Simulation summary

[r2SCAN meta-GGA] Mg₂Hg₂S₃Se in R3m, (112̄0) slab, 10.5 Å film: surface energy = 0.41 J/m2
[r2SCAN meta-GGA] AgPt3Au2 in C2, (100) surface, 9.3 Å film: work function = 5.44 eV
[DFT (PBEsol)] magnesium silicide in Fm3̄m: volume = 21.1 Å³/atom; vs experimental value: volume 21.34 Å³/atom (diffraction)
[r²SCAN+D3(BJ)-ATM] ScInN₂ in P3m1, (112̄0) slab, 3.6 Å film: surface energy = 1.61 J/m2
[EAM (force field)] Fe₂CoPt₃Ni₂ in R3m: bulk modulus = 176 GPa
[DFT (PBE)] Al3PAs2 in Cc, neutral P vacancy, 36-atom cell (remark: doubtful: the moment doesn't fit the electron count, so bands are partly filled on this k-mesh): net spin moment of the cell = 0.658 μB, largest spin moment on one atom = 0.033 μB
[HSE06@PBE] rock-salt lithium fluoride, (110) slab, 4.3 Å film: ionization energy = 8.66 eV; vs experimental value: LiF (Fm-3m): ionisation energy 12 eV (photoemission threshold, Eg + Ea)
[RPBE] HfSiO4 in F-43m, Ag substituting for Si, 1 in 4: substitution energy = 11.74 eV
[DFT (PBE)] Ag₅Pb₂O₆ in P3̄1m, V_Ag× defect (6-fold site), 26-atom cell: mean outward shift of the defect site's first shell of neighbours = 0.121 Å, largest shift of a host atom = 0.124 Å
[DFT (PBE)] Li2CuO2 in Immm, (010) surface, 3.7 Å film: surface energy = 0.73 J/m2
[WC] PbCd₄S₅ in C2/m, (010) slab, 5.8 Å film: surface energy = 0.89 J/m2
[r2SCAN meta-GGA] anatase TiO2 in I41/amd, (110) surface, 6.7 Å film: electron affinity = 4.29 eV; vs experimental value: TiO2 (anatase, I41/amd): electron affinity 4.1 eV (conduction band minimum relative to vacuum)
[PBE+D3(BJ)] tolbachite (cupric chloride), isolated sheet, 2 layers (remark: doubtful: the gap is so narrow that the bands may be crossed or inverted): computed band gap = 0.14 eV
[GLLB-SC] bismuth telluride iodide in P3m1, isolated sheet, 3 layers: computed smallest direct gap = 1.952 eV; vs experimental value: bulk BiTeI (P-3m1): band gap 0.38 eV
[DFT (PBE)] TiTaRu₂ in Fm3̄m, (110) slab, 6.6 Å film (remark: doubtful): density of states within about 0.2 eV of the Fermi level = 0.768 states/eV per atom
[r2SCAN meta-GGA] Hf₃TaNb₂N₆ in P3m1: energy of formation = -1.54 eV/atom
[r2SCAN meta-GGA] WMoN in I4̄m2, Mo_W× defect, 30-atom cell: mean outward shift of the defect site's first shell of neighbours = 0.014 Å, largest shift of a host atom = 0.050 Å
[DFT (PBEsol)] Na2Te in Fm-3m, neutral Na interstitial, 24-atom cell, Te-rich: defect formation energy = 2.16 eV
[WC] LaPd₂Si₂ in I4/mmm, under +1.5% of biaxial strain in the (001) plane: density of states within about 0.4 eV of the Fermi level = 0.535 states/eV per atom
[EAM (force field)] omega-phase zirconium, (0001) slab, 8.3 Å film: surface energy = 1.68 J/m2; vs experimental value: Zr (α (hcp), P63/mmc): mean surface energy 1.9 J/m²
[rVV10] Ge₄NF₄Cl in Cm, isolated sheet, 1 layer (remark: doubtful): ionization energy = 5.32 eV
[EAM (force field)] Co₂NiCu₂ in Immm (remark: without LO-TO splitting): top optical phonon = 292 cm-1
[DFT (PBE)] Li₈HfO₆ in R3̄, N_O defect, 16.7% N: net spin moment of the cell = 1 μB, largest spin moment on one atom = 0.505 μB
[HSE06 hybrid DFT] Si2GeO6 in C222: computed band gap = 6.53 eV
[r2SCAN meta-GGA] Ge₂Si₃ in Cm, Sb_Si defect (site 4 of 6), 1 in 18: substitution energy = 1.14 eV
[PET-OMat-S (machine-learned potential)] Mg₂GeSiN₄ in P2₁: bulk modulus = 156 GPa
[non-SCC DFTB (tight binding)] carbon in I4₁/amd, B_C defect, under -1% of biaxial strain in the (001) plane, 3.12% B: computed widest gap near the Fermi level = 7.579 eV, computed gap between filled and empty levels = 0.000 eV; vs experimental value: undoped C (diamond, Fd-3m): band gap 5.4 eV (0 K)
[DFT (PBE)] La₃LuO₄Cl₄ in I4mm: energy of formation = -3.12 eV/atom
[DFT (PBEsol)] rock-salt hafnium mononitride, (001) slab, 9.0 Å film: surface energy = 1.77 J/m2
[r2SCAN meta-GGA] HfZrNbN₃ in Imm2: volume = 11.5 Å³/atom
[PBEsol+D3(BJ)] BaHgO2 in R-3m, (11-20) surface, 6.3 Å film: ionization energy = 3.33 eV
[DFT (PBE)] zinc metastannate in C2/m, (001) slab, 7.6 Å film: computed smallest direct gap = 1.696 eV; vs experimental value: bulk ZnSnO3 (R-3): band gap 3.7 eV (powder, optical absorption)